Simulation summary

TASK gives Rh3V2 (space group Immm, orthorhombic) a density of states within about 0.2 eV of the Fermi energy of 0.934 states/eV per atom.

PBEsol predicts that PdCoTi6 (space group I4/mmm, tetragonal) has an atomic volume of 15.1 Å^3/atom.

r2SCAN gives MoW5Ta (space group Fmm2, orthorhombic) a unit-cell parameter a of 3.179 Å, a lattice constant b of 4.511 Å, a lattice parameter c of 31.46 Å, a ρ_calc of 17.61 g cm⁻³, an average nearest-neighbor distance of 2.733 Å and a shortest bond length from Ta to its first coordination sphere of 2.759 Å.

r2SCAN gives YAgAl (space group C2/m) an atomic volume of 21.5 Å^3/atom.

MACE-MPA-0 (machine-learned potential) gives Ir6FeW (space group P4/mmm, tetragonal) an E_form of -0.21 eV/atom.

HSE06 gives Sn4S3Se (space group Amm2, orthorhombic) (under 6 GPa pressure) a computed Eg of 0.00 eV. As measured, SnS0.75Se0.25 (alloy, orthorhombic, Pnma) has a smallest direct gap of 1.2 eV (film, UV-Vis transmission).

PET-OMat-S (machine-learned potential) gives Fe5BSi2 (space group I4/mcm, tetragonal) a polycrystalline shear modulus in the Voigt-Reuss-Hill approximation of 94.68 GPa, an E_Hill of 241.8 GPa, a second-order elastic constant C11 of 361.9 GPa, a second-order elastic constant C12 of 109.7 GPa, a second-order elastic constant C13 of 92.58 GPa and a second-order elastic constant C33 of 318.7 GPa.

PBEsol gives ZnHg2Mg2Se5 (space group R3m, rhombohedral) an atomic volume of 26.5 Å^3/atom.

PBEsol predicts that Sr2SnBi2 (space group Immm) has a density of states within about 0.2 eV of the Fermi energy of 0.429 states/eV per atom.

r2SCAN predicts that CrV2C2 (space group Cmc21, orthorhombic) has an E_form of -0.40 eV/atom.

HSE06 predicts that SnAu2Ba2 (space group C2/c, monoclinic) (remark: doubtful: it includes the strain energy of another functional's geometry) has an E_form of -0.73 eV/atom.

HSE06 gives stannite Cu2CdSiTe4 (space group I-42m) (-4.5% biaxial strain in the (100) plane, other dimensions held) an average nearest-neighbor distance of 2.523 Å, a shortest bond length from Cu to its first coordination sphere of 2.508 Å and a maximum first-shell Cu–neighbour separation r_max of 2.510 Å.